Calculated properties

Calculations on TiRuSi [Pnma, orthorhombic] (+2% uniaxial strain along [010]) with r2SCAN+D3(BJ) yield a V/N of 14.3 Å³/atom. As measured, unstrained TiRuSi (Ima2) has a volume of 14.16 Å³/atom (diffraction).
With r2SCAN, we obtain for BaMg2AgSi [I4mm] (+1% biaxial strain in the (001) plane) an E_strained − E_unstrained of 1.073 meV atom⁻¹ and an average in-plane stress (tensile positive) of 0.750 GPa.